PET-OMat-S (machine-learned potential) gives Ti4Ru2NiAl9 [P4mm] (+2% uniaxial strain along [001]) an average volume per atom of 15.1 Å3/atom. vdW-DF3-opt2 gives ordered PtS₁.₅Te₀.₅ [P3m1, no. 156] an average volume per atom of 19.4 Å3/atom. DFT (r2SCAN) predicts that GaAl₂B₂Sb₅ [R3m, no. 160] has an average volume per atom of 24.8 Å3/atom. PET-OMat-S (machine-learned potential) gives IrCu₂Ni [I4/mmm, no. 139] an average volume per atom of 12.3 Å3/atom. MACE-MPA-0 (machine-learned potential) predicts that Al2PAs [Pmn21] (-2.4% uniaxial strain along [010]) has an average volume per atom of 21.9 Å3/atom. Measurements on InBi (P4/nmm) find a volume of 29.88 Å³/atom (diffraction). MS0 gives InBi [Fm3̄m, no. 225] an average volume per atom of 29.9 Å3/atom. DFT-PBEsol predicts that Zr₂WRu₃Si₃ [Amm2, no. 38] ((001) plane strained biaxially by +3%) has an average volume per atom of 15.4 Å3/atom. rev-vdW-DF2 gives ordered HfS₀.₅Te₁.₅ [C2/m, no. 12] ((100) plane strained biaxially by +2%) an average volume per atom of 30.2 Å3/atom.